Calculated properties

Crystal  Symmetry  System  Functional  Remark  Result  experiment
Co4ZnGaN2  P-6m2  -  r2SCAN  -  density of states N(E) averaged over approximately EF ± 0.2 eV 0.425 states/eV per atom  -
tr3-CaSi2  -  -  PBEsol+D3  -  atomic volume 21.6 Å³/atom  CaSi2 (P-3m1): volume = 22.25 Å³/atom (diffraction)
Ga2Al2P3Sb  Cm  -  r2SCAN  -  atomic volume 22.4 Å³/atom  -
Na2CdBr4  Cmmm  -0.75% uniaxial strain along [001]  PBEsol  doubtful  directionally averaged hole effective mass (harmonic mean) 1.707 m₀  -
stannite Cu2HgSnSe4  I-42m  +1% biaxial strain in the (001) plane  r2SCAN  -  reflectivity at 589 nm 28.32 %; 589 nm refractive index 2.742; imaginary refractive index (589 nm) 1.139; 193 nm refractive index 2.079; imaginary refractive index (193 nm) 1.689  -
Mn6C  P-31m  -  HSE06  -  frequency of the lowest Γ-point optical mode (negative values denote imaginary frequencies) 181.2 1/cm  -
MoPt4  R-3m  -  PBEsol  -  frequency of the lowest Γ-point optical mode (negative values denote imaginary frequencies) 43.38 1/cm  -
C5H10F6N2O4S2  P2_1/c, no. 14  -  DD-RSH-CAM  -  calculated Eg 10.95 eV  -
Ag2ZnO4  Fd-3m, no. 227  -  HSE06  doubtful: a missing or small moment may come from starting with too little spin, or none  calculated Eg 0.00 eV  -
CaMgFeGa2  P4/mmm, no. 123  -  PET-OMat-S (machine-learned potential)  not the ground state; without LO-TO splitting  highest optical phonon frequency at Γ 422 1/cm  -
C12H11Cl3CoN6  P-1, no. 2  under an applied pressure of 0.5 GPa  r2SCAN+D3(BJ)  without LO-TO splitting  highest optical phonon frequency at Γ 3422 1/cm  -
WC-type ZrSe  P-6m2  -  GFN1-xTB (tight binding)  -  Debye characteristic temperature from elastic data 245.3 K  -
YGaBr6  Fm-3m  -  PBEsol  -  shear modulus (VRH average) 16.67 GPa; Young's modulus (Voigt–Reuss–Hill average) 43.11 GPa; c11 80.69 GPa; c12 11.83 GPa; c44 9.77 GPa  -
TiAlN2  Pmma  -  MACE-MPA-0 (machine-learned potential)  -  atomic volume 10.6 Å³/atom  -
FePt3  P4/mmm, no. 123  -  PBEsol+SOC  -  density of states N(E) averaged over approximately EF ± 0.4 eV 0.972 states/eV per atom; maximum site-projected spin moment 3.194 Bohr magnetons; maximum absolute local orbital moment 0.037 Bohr magnetons  FePt3 (phase not stated): ordered moment = 3.3 μB (for Fe)
ordered Cd0.5Hg0.5S0.5Se0.5  P3m1, no. 156  (0001)-plane biaxial strain: -2.4%, cell clamped out of plane  HSE06  -  calculated Eg 0.80 eV  -